When GeSiS₄ in I4̄, #82 (+3% axial strain along [001] at fixed cross-section) is calculated with PBE, the energy relative to the unstrained cell is 2.104 meV/atom and the uniaxial stress, positive in tension is 1.211 GPa.
When GaAlInScO₆ in R3, #146 (under biaxial strain of -2.25% in the (0001) plane, other dimensions fixed) is calculated with PBEsol, the energy relative to the unstrained cell is 18.54 meV/atom.
When wurtzite silicon carbide is calculated with PBE+D4, the shear modulus (Hill average) is 194.6 GPa, the Young's modulus (Hill average) is 451.0 GPa, the energy relative to the R-3m structure is -352.7 meV/atom, the Poisson's ratio (Hill average) is 0.159 and the Vickers hardness (empirical estimate) is 29.39 GPa. Experiment gives SiC (6H, P63mc) a Young's modulus of 450 GPa (approximate value). Experiment gives SiC (alpha, P63mc) a Knoop hardness of 2480 kgf/mm² (abrasive grade, about 98% SiC). Experiment gives SiC (phase not stated) a shear modulus of 190 GPa (ceramic) and a Poisson's ratio of 0.14 (ceramic grade SiC-3).
We ran Tersoff (force field) on SiGe in Pmma, #51 (-1% biaxial strain parallel to (100)) (remark: without LO-TO splitting) and found that its highest zone-center phonon is 518 cm⁻¹. Experiment gives Si0.5Ge0.5 (diamond-type random alloy, Fd-3m) a highest zone-centre phonon of 490 cm⁻¹ (film, 300 K, Raman scattering).
We ran r2SCAN on PtTiZr₂Si₄ in Pm, #6 (under biaxial strain of -3% in the (001) plane, other dimensions fixed) (remark: doubtful: the average over energy may be far from the value at the Fermi level itself, and can even change the other way) and found that its density of states within about 0.2 eV of the Fermi level is 0.394 states/eV per atom.
When Zn₄Te₃S in Cm, #8 is calculated with r2SCAN, the density is 5.361 g/cm³, the mean distance to the nearest neighbour is 2.496 Å, the lattice constant a is 15.56 Å, the lattice constant b is 4.199 Å, the lattice constant c is 7.243 Å and the β of the conventional cell is 117.7 °.
We ran Stillinger-Weber (force field) on Cd5HgZn2Se8 in P3m1 (-1% uniaxial strain along [0001]) and found that its energy relative to the unstrained cell is 0.659 meV/atom and its uniaxial stress, positive in tension is -0.798 GPa.
We ran r2SCAN on Zr₂BaCaO₆ in Amm2, #38 (remark: doubtful: it includes the strain energy of another functional's geometry) and found that its energy relative to the P4/mmm structure is -26.22 meV/atom.
We ran PBEsol on Ta₆W in Fmmm, #69 and found that its volume is 17.4 Å³ per atom.
When Pt₂LiS₃ in R3̄m, #166 is calculated with PET-OMAD-S (machine-learned potential), the shear modulus (Hill average) is 12.55 GPa, the Young's modulus (Hill average) is 34.35 GPa, the elastic constant C11 is 102.1 GPa, the elastic constant C12 is 39.30 GPa, the elastic constant C13 is 26.77 GPa and the elastic constant C33 is 43.24 GPa.
When CdMg₃ in Pm3̄m, #221 is calculated with PBEsol, the density of states within about 0.2 eV of the Fermi level is 0.416 states/eV per atom, the mean Fermi velocity is 10.59 10⁵ m/s, the shear modulus (Hill average) is 17.08 GPa, the Young's modulus (Hill average) is 45.27 GPa, the elastic constant C11 is 57.53 GPa and the elastic constant C12 is 36.00 GPa.
We ran r²SCAN+rVV10 on NiPdSi₂ in Pmn2₁, #31 and found that its density of states within about 0.2 eV of the Fermi level is 0.241 states/eV per atom.